Benchmark for PbTaS2 (P63/mmc)

### Band gap
| source | value | notes |
|---|---|---|
| RPBE | 0.00 eV | calculated |
| LDA | 0.00 eV | calculated |
| r2SCAN | 0.00 eV | calculated |
| PBE | 0.00 eV | calculated |
| r2SCAN+SOC | 0.00 eV | calculated |
| PW91 | 0.00 eV | calculated |
| PBE+SOC | 0.00 eV | calculated |
| BLYP | 0.00 eV | calculated |
| TPSS | 0.00 eV | calculated |
| HSEsol | 0.00 eV | calculated |
| PBEsol | 0.00 eV | calculated |
| vdW-DF-cx | 0.00 eV | calculated |
| HSE06 | 0.00 eV | calculated |
| revTPSS | 0.00 eV | calculated |
| lab | 0 eV | a metal, no gap |

### Lattice constant a
| source | value | notes |
|---|---|---|
| r2SCAN | 3.366 Å | calculated |
| PBE | 3.373 Å | calculated |
| LDA | 3.299 Å | calculated |
| PBEsol | 3.323 Å | calculated |
| lab | 3.3 Å | hexagonal |
| lab | 3.32 Å | hexagonal |

### Debye temperature
| source | value | notes |
|---|---|---|
| r2SCAN | 217 K | calculated |
| lab | 120 K | single crystal, calorimetric, low-temperature heat capacity |

### Lattice constant c
| source | value | notes |
|---|---|---|
| LDA | 17.62 Å | calculated |
| PBE | 18.01 Å | calculated |
| r2SCAN | 17.9 Å | calculated |
| PBEsol | 17.76 Å | calculated |
| lab | 17.5 Å | hexagonal |